First-principles data

* ordered W0.5Mo0.5STe in P-3m1, neutral tellurium monovacancy (VTe) (site 2 of 2), relative to the pure elements, supercell of 48 atoms: HSE06 (remark: doubtful: it includes the strain energy of another functional's geometry) defect formation energy 1.92 eV
* InGaTe2 in I4/mcm, (101) surface, 13.0 Å film: r²SCAN (remark: doubtful: it includes the strain energy of another functional's geometry) surface energy 0.34 J/m²
* Ta5NbAs3P3 in P3m1, carbon at the phosphorus position (CP) (site 1 of 3), site fraction 1/9: PBEsol substitution energy 2.31 eV
* SeS7 in P1: rev-vdW-DF2 density 2.548 g/cm³, mean distance to the nearest neighbour 2.013 Å, lattice constant a 5.197 Å, lattice constant b 6.661 Å, lattice constant c 6.664 Å, mean distance from Se to its 2 nearest neighbours 2.267 Å
* ordered Hf0.5Ti1.5NbC3 in C2/m, neutral titanium monovacancy (VTi) (site 1 of 2), 36-atom simulation cell: r²SCAN density of states within about 0.4 eV of the Fermi level 0.239 states/eV per atom
* IrPdZnSn in I-4m2, (100) surface, 8.3 Å film: r²SCAN+SOC (remark: doubtful: it includes the strain energy of another functional's geometry) surface energy 1.25 J/m²
* Mg2ScCu in I4/mmm, (100) slab, 6.7 Å thick: PBEsol work function 3.49 eV
* ordered In0.8Al0.2P0.2As0.8 in I-4m2: OFR2 (remark: doubtful: it includes the strain energy of another functional's geometry) energy of formation -0.35 eV per atom
* TlCuBiCl6 in C2, neutral oxygen interstitial (O(i)), 27-atom simulation cell: r²SCAN net spin moment of the cell 3 μB, largest spin moment on one atom 0.588 μB
* CrPd4 in I4/m: HSE06 (remark: not the ground state) net moment 0.73 μB per atom
* Cd4FeOSe4 in I-4, neutral hydrogen interstitial (H(i)), 30-atom simulation cell: HISS net spin moment of the cell 11.25 μB, largest spin moment on one atom 3.562 μB
* ordered Cd0.75Hg0.25Se in Amm2: r²SCAN density 6.089 g/cm³, mean distance to the nearest neighbour 2.661 Å, lattice constant a 4.355 Å, lattice constant b 8.700 Å, lattice constant c 12.29 Å, mean distance from Se to its 4 nearest neighbours 2.664 Å
* In4AlN3P2 in R3m: r²SCAN lattice constant a 3.676 Å, lattice constant c 46.37 Å
* hexagonal CsVCl3, (11-20) slab, 7.2 Å thick: r²SCAN (remark: not the ground state) net moment 0.60 μB per atom
* PoSbI in C2/m, tellurium at the iodine position (TeI), site fraction 1/12: rVV10 substitution energy 1.48 eV
* Zr2Ni2Sn in P42/mnm, (100) surface, 7.0 Å film: vdW-DF (remark: doubtful: it includes the strain energy of another functional's geometry) surface energy 1.77 J/m²
* MgHf2In3 in P4/mmm: LDA computed band gap 0.00 eV
* 12H-CdI2 in P-3m1, freestanding sheet, 2 layers thick: HSEsol electron affinity 3.73 eV
* MgPtPdAu in Pmmm, neutral Pd-on-Pt antisite, 32-atom cell: r²SCAN density of states within about 0.4 eV of the Fermi level 0.534 states/eV per atom
* ordered MgSn0.5Si0.5As2 in I-4: r²SCAN energy of formation -0.42 eV per atom
* KCuCl2, thin (11-20)-oriented layer, ~10 Å thick, indexed on the ordered crystal's axes: LDA ionization potential 5.58 eV
* LaRhPdSbAs in P4/nmm, (100) slab, 4.5 Å thick: HSE06 computed band gap 0.00 eV
* LuIn8As9 in Cm, two dopants in close proximity: SCAN+rVV10 (remark: doubtful: it includes the strain energy of another functional's geometry) interaction energy of the pair (negative for attraction) -0.043 eV
* B1 ScN, niobium at the scandium position (NbSc), site fraction 1/16: PBEsol density of states within about 0.4 eV of the Fermi level 0.123 states/eV per atom
* Cu2Bi2O2SSe in P4mm, sheet, 2 layers: PBEsol+D3(BJ) computed band gap 0.00 eV [observed: bulk BiCuOS0.5Se0.5 (alloy, P4/nmm): band gap 0.89 eV (infrared diffuse reflectance)]
* B6P2AsSb3 in P3m1, neutral antimony monovacancy (VSb) (site 1 of 3), 48-atom simulation cell: PBEsol (remark: doubtful: the moment doesn't fit the electron count, so bands are partly filled on this k-mesh) net spin moment of the cell 0.625 μB, largest spin moment on one atom 0.213 μB
* Zr5Fe2Pd in I4/mcm, Mo substituting for Fe, 1 in 8: HSE06 substitution energy -0.40 eV
* AlNbO4 in C2/c, neutral antisite niobium on the aluminum sublattice (NbAl), 24-atom simulation cell: MS1 net spin moment of the cell 2 μB, largest spin moment on one atom 0.531 μB
* Ca5Ag in C2/m: r²SCAN lattice constant a 13.24 Å, lattice constant b 3.832 Å, lattice constant c 9.517 Å
* AgZnPO4 in I-4: PBEsol mean electron mass 0.41 electron masses
* hexagonal MgB2, niobium at the magnesium position (NbMg), site fraction 1/8: HSE06 (remark: doubtful: it includes the strain energy of another functional's geometry) substitution energy -1.94 eV
* ε-Ti2N in P42/mnm, (110) surface, 10.4 Å film: r²SCAN work function 3.60 eV